PET-OMat-S (machine-learned potential) predicts that trigonal Y2LuAuZn2 (P-3m1, #164) has a lowest zone-center optical phonon frequency (negative if imaginary) of 52.12 cm^-1.
r2SCAN gives tetragonal BaMnGe (P4/nmm, #129) ((100) in-plane biaxial strain of -3%) a calculated energy band gap of 0.00 eV.
LDA predicts that In3Al5P6Sb2 (R3m) (remark: doubtful: it includes the strain energy of another functional's geometry) has a formation energy per atom of -0.29 eV/atom.
PBEsol predicts that trigonal YAlAs2 (P3m1, #156) has a volume of 27.8 Å3/atom.
HISS predicts that monoclinic Zn4TaNbN6 (C2, #5) has a B0 of 178 GPa.
PBEsol predicts that InAl3AsSb3 (Cm) (at 3 GPa) has a lowest zone-center optical phonon frequency (negative if imaginary) of 28.66 cm^-1.
TM predicts that Ba8Sb3P (Amm2) (remark: doubtful: it includes the strain energy of another functional's geometry) has a formation energy per atom of -0.89 eV/atom.
r2SCAN predicts that MnP-type palladium monosilicide (uniaxial [001] strain of -2.4%) has a lattice parameter a of 5.572 Å, a cell length b of 3.522 Å, a c of 5.991 Å, a crystal density of 7.598 g/cc, a ⟨dNN⟩ of 2.430 Å and a minimum first-shell coordination distance d_min of Pd of 2.430 Å. Measurements on PdSi (Pnma) find a = 5.65, b = 3.4, c = 6.15 Å (powder, X-ray diffraction, on the paper's own axes). Measurements on unstrained PdSi (Pnma) find a density of 7.69 g/cm³.
PBEsol gives Mg2Hg5S7 (R3m) (+1.5% shear strain between [0001] and [1-100]) an elastic strain energy of 0.242 meV per atom and a shearing stress of 0.211 GPa.
PBEsol gives cubic IrCoZnGa (F-43m, #216) a near-Fermi-level density of states (DOS, window half-width ≈ 0.2 eV) of 0.421 states/eV per atom, a mean carrier speed at the Fermi energy of 5.359 10⁵ m/s, a Voigt–Reuss–Hill shear modulus of 85.84 GPa, an E_VRH of 227.6 GPa, an elastic stiffness c11 of 293.6 GPa and an elastic stiffness c12 of 180.3 GPa.
r²SCAN+D3(BJ)-ATM predicts that monoclinic TiRhCu (C2/c, #15) has a formation energy per atom of -0.50 eV/atom.
LDA predicts that rhombohedral Pt3S4O2 (R3, #146) has a direction-averaged hole mass mh (harmonic mean) of 0.981 mₑ.
SevenNet-0 (machine-learned potential) predicts that tetragonal Ca3BeN2O (P4/mmm, #123) has an elastic stiffness c44 of 22.76 GPa, a ν_VRH of 0.308, a longitudinal acoustic velocity (polycrystalline average) of 6.975 km/s, a polycrystalline transverse sound velocity of 3.677 km/s and a Debye temperature ΘD from the average sound velocity of 500.7 K.
PBEsol+DMFT predicts that tetragonal Ti2GeAsTe2 (P-4m2, #115) (lattice fixed to that of Ti2SiAsTe2) has a calculated energy band gap of 0.00 eV.
r2SCAN gives trigonal SrCa2Se3 (P-3m1, #164) a lowest zone-center optical phonon frequency (negative if imaginary) of 86.25 cm^-1, a Tr(κL)/3 at 300 K of 8.185 W/m·K, a basal-plane (⊥ c) lattice thermal conductivity at T = 300 K of 8.181 W/m·K, a c-axis κ_lat at 300 K of 8.194 W/m·K and an average κL at 300 K (isotopically pure) of 8.730 W/m·K.
PET-OMAD-S (machine-learned potential) gives monoclinic Mg2BeHgZn2S6 (C2, #5) a formation energy per atom of -0.94 eV/atom.